Calculated properties

HSE06 hybrid DFT predicts that Nb₃VSi₂Sn₂ (P6̄m2) (remark: doubtful) has a N(E) within ~0.4 eV of EF of 0.282 states/eV per atom.
HSE06+D3 predicts that body-centered cubic sulfur hexafluoride (at 4 GPa) has an average nearest-neighbor distance ⟨dNN⟩ of 1.556 Å, a d_min(F–first shell) of 1.556 Å and a longest F bond length in the first coordination shell of 1.556 Å.
PET-MAD-S 1.6 (machine-learned potential) gives Nb₂V₉ (C2/m) (at 12 GPa) an atomic volume of 13 Å3/atom.
In experiments on unstrained NiWO4 (monoclinic wolframite, P2/c), the band gap is 3.0 eV (powder, 300 K, optical absorption). PBEsol+DMFT predicts that monoclinic nickel tungstate (+3% uniaxial strain along [010]) has a theoretical Eg of 3.3 eV.
DFT (PBEsol) predicts that CuScOS (R3̄m) has a directionally averaged hole effective mass (harmonic mean) of 0.740 m_e.
r2SCAN meta-GGA predicts that CrMnPt6 (P4/mmm) (-2% biaxial strain in the (110) plane) has a N(E) within ~0.2 eV of EF of 1.012 states/eV per atom, a spin polarization near EF of 41.05 %, a largest local spin magnetic moment μ_spin of 4.048 μ_B and a mean in-plane normal stress in the tension-positive convention of -7.321 GPa.
EAM (force field) gives Pd₂Au₅W (Fmmm) a lowest Γ-point phonon frequency excluding acoustic modes (imaginary reported as negative) of 54.33 cm^-1.
GLLB-SC gives BaScSnF (P4/nmm) a theoretical Eg of 1.0 eV.
PET-OMAD-S (machine-learned potential) predicts that WInN₃ (Pmc2₁) has an atomic volume of 12 Å3/atom.
PBEsol+DMFT gives GaAlIn₂Ni₁₂ (I4/mmm) (-0.8% biaxial strain in the (001) plane) a max. long-lived d moment (PM state) of 0.189 μ_B, a max. d-shell μ_inst of 1.013 μ_B and a quasiparticle mass enhancement 1/Z of 1.755.
optB86b-vdW gives GaFeLa₂C (P4/mmm) a net magnetization of 0.1 μB per atom.
r2SCAN+D3(BJ) gives GaTa₂Se₂ (R3̄m) (+0.75% biaxial strain in the (0001) plane) an atomic volume of 20 Å3/atom.
r2SCAN meta-GGA gives TiZrCaBaO₆ (P4mm) (remark: doubtful) a directionally averaged hole effective mass (harmonic mean) of 1.679 m_e.
r2SCAN meta-GGA gives Ge2SnTe4 (C2/m) a d_min(Te–first shell) of 2.826 Å and a longest Te bond length in the first coordination shell of 3.113 Å.
PET-OMat-S (machine-learned potential) predicts that CoNb₃Zr (R3m) has an atomic volume of 17 Å3/atom.
r2SCAN meta-GGA predicts that Mo2Cr3Fe (R-3m) (on the lattice of Nb2Cr3Fe) has a net magnetization of 0.6 μB per atom.
r2SCAN+D3(BJ) predicts that ReMoSe₄ (P2₁/m) has a N(E) within ~0.4 eV of EF of 0.302 states/eV per atom.
DFT (PBEsol) predicts that ZnAg₂SiTe₄ (I4̄) has an electron effective mass of 0.07 m_e.
PET-OMat-S (machine-learned potential) predicts that SnZrHfSe₆ (P3m1) has a formation energy per atom of -0.7 eV/atom.
r2SCAN meta-GGA gives CsTaBr6 (C2/m) (remark: doubtful) an electron effective mass of 1.46 m_e.
HSE06+D3 predicts that SnHf₂SSe₅ (P3m1) (+1% biaxial strain in the (0001) plane) has a lattice parameter along the a axis of 3.779 Å, a cell length c of 18.84 Å, a crystallographic density Dx of 6.436 g/cm^3, an average nearest-neighbor distance ⟨dNN⟩ of 2.652 Å, a d_min(Se–first shell) of 2.669 Å and a longest Se bond length in the first coordination shell of 2.689 Å.
MACE-MPA-0+D3(BJ) (machine-learned potential) gives AuLa₂LiO₂Te₂ (P4̄m2) a lowest Γ-point phonon frequency excluding acoustic modes (imaginary reported as negative) of 35.03 cm^-1.
DFT (PBEsol) gives Pb₄GeS₅ (I4) a median optical transition energy E_med of 2.605 eV.
r2SCAN meta-GGA predicts that WZrRuN₂ (R3m) has a N(E) within ~0.2 eV of EF of 0.429 states/eV per atom.